## SrPb4Se2S3 (#71)
MACE-MPA-0 (machine-learned potential) results
volume per atom: 28.7 Å³ per atom

## Ba4As (#221)
r2SCAN meta-GGA results
calculated E_gap: 0.00 eV

## CdZn7S8 (P3m1)
r2SCAN meta-GGA results
remark: doubtful
c-axis phonon thermal conductivity κph at T = 300 K: 9.832 W/m-K

## Co3AgC (#221)
GGA-PBEsol results
density ρ: 9.265 g/cm³
mean nearest-neighbour distance: 2.036 Å
lattice parameter a: 3.760 Å
average Ag-site bond length (12 nearest neighbors): 2.659 Å

## VMo4 (#166)
r2SCAN meta-GGA results
phonon contribution to the basal-plane electrical resistivity at 300 K: 5.442 micro-ohm cm
phonon-limited resistivity along the c axis at 300 K: 5.565 micro-ohm cm
EPC constant λ: 0.275
electron mean free path at 300 K: 15.55 nm

## pyrite-type SiO2 (Pa-3)
vdW-DF3-opt1 results
lowest optical phonon frequency at Γ (imaginary shown as negative): 324.4 cm⁻¹

## ZrAgSn (#216)
HSE06 hybrid DFT results
ΔEf: -0.09 eV per atom

## Lu2InSn3O6 (#12), under biaxial strain of -2% in the (010) plane
HSE06 hybrid DFT results
mean density of states in a window of roughly ±0.4 eV centred on EF: 0.111 states/eV per atom
direction-averaged in-plane stress σip (positive for tension): -4.817 GPa

## CaAgYZn (#99)
r2SCAN meta-GGA results
ΔEf: -0.32 eV per atom

## LiYAuIn (F-43m), on the lattice of LiYAuAl
M06-SX results
calculated E_gap: 0.34 eV

## Ba2HfZrSi2O10 (P-1)
vdW-DF results
ΔEf: -3.33 eV per atom

## ZrVRu2 (P4/mmm)
r2SCAN meta-GGA results
volume per atom: 15.4 Å³ per atom

## CuCd2GaSe4 (#82)
HSE12s results
elastic stiffness c13: 47.34 GPa
elastic stiffness c33: 72.61 GPa
elastic stiffness c44: 31.23 GPa
Poisson's ratio (Voigt–Reuss–Hill average): 0.325
longitudinal sound speed in the polycrystalline material: 3.969 km/s
vt (polycrystal): 2.021 km/s

## Hf2Si (I4/mcm), -2% uniaxial strain along [110]
PET-MAD-S 1.6 (machine-learned potential) results
strain energy: 5.113 meV atom⁻¹
applied uniaxial stress (σ > 0 for tension): -4.347 GPa

## VNi2Zn (#123)
HSE06 hybrid DFT results
elastic stiffness c13: 137.5 GPa
elastic stiffness c33: 276.9 GPa
elastic stiffness c44: 118.9 GPa
Poisson's ratio (Voigt–Reuss–Hill average): 0.297
longitudinal sound speed in the polycrystalline material: 6.051 km/s
vt (polycrystal): 3.249 km/s

## tin ditelluride (#139)
DFT-LDA results
mean density of states in a window of roughly ±0.2 eV centred on EF: 0.614 states/eV per atom

## Sn2BO3Br (#150)
TPSS results
volume per atom: 19.7 Å³ per atom

## ZrTiW2Si2 (#99)
revTPSS results
volume per atom: 16.1 Å³ per atom

## NaLiSrSiO4 (#82)
GGA-PBEsol results
lowest optical phonon frequency at Γ (imaginary shown as negative): 148.6 cm⁻¹
ε∞ (isotropic average): 3.028
long-wavelength refractive index n∞ averaged over polarisation directions: 1.740
Δn (ne − no): 0.029

## ScAuAg2 (#139)
GGA-PBEsol results
remark: without LO-TO splitting
maximum zone-center phonon frequency (no LO-TO splitting): 217 cm⁻¹

## CuAuS4Cl2 (#5)
DFT-LDA results
maximum zone-centre vibrational frequency of the computational cell: 639.7 cm⁻¹
excess enthalpy over a mechanical mixture of C2221 AuS2Cl and C2221 CuS2Cl: 3.771 meV atom⁻¹

## ZrRuAl2 (#63)
r2SCAN meta-GGA results
ΔEf: -0.59 eV per atom

## Al2AsBi (#122)
HSE06 hybrid DFT results
calculated lowest direct band-gap energy E_dir: 1.320 eV

## Sr3Ga2O6 (#139)
r2SCAN meta-GGA results
ΔEf: -2.65 eV per atom

## Cs2SbO3F (#107)
r2SCAN+D3(BJ) results
directionally averaged hole effective mass (harmonic mean): 1.472 m₀

## InGa3NAs3 (#6), under biaxial strain of +3% in the (010) plane
GGA-PBEsol results
volume per atom: 21.3 Å³ per atom

## In2AlN2P (#156)
optB88-vdW results
remark: doubtful: it includes the strain energy of another functional's geometry
ΔEf: -0.31 eV per atom

## L12 TiNi3 (#221)
GGA-PBEsol results
volume per atom: 11.3 Å³ per atom
experiment: TiNi3 (P63/mmc): volume = 11.67 Å³/atom (diffraction)

## CaMgAgLa (#216)
r2SCAN meta-GGA results
remark: without LO-TO splitting
maximum zone-center phonon frequency (no LO-TO splitting): 207 cm⁻¹

## cobalt phosphoselenide (#31)
vdW-DF2 results
mean density of states in a window of roughly ±0.2 eV centred on EF: 0.133 states/eV per atom

## Lu4Ti2MgZnN2 (#139), at the lattice parameters of Sc4Ti2MgZnN2
HSE06 hybrid DFT results
calculated E_gap: 0.00 eV

## C11b Ti2Pd, under biaxial strain of +0.75% in the (110) plane
GGA-PBEsol results
mean density of states in a window of roughly ±0.2 eV centred on EF: 0.630 states/eV per atom
Fermi velocity averaged over the Fermi surface: 4.101 10⁵ m/s
strain energy: 1.353 meV atom⁻¹
direction-averaged in-plane stress σip (positive for tension): 1.781 GPa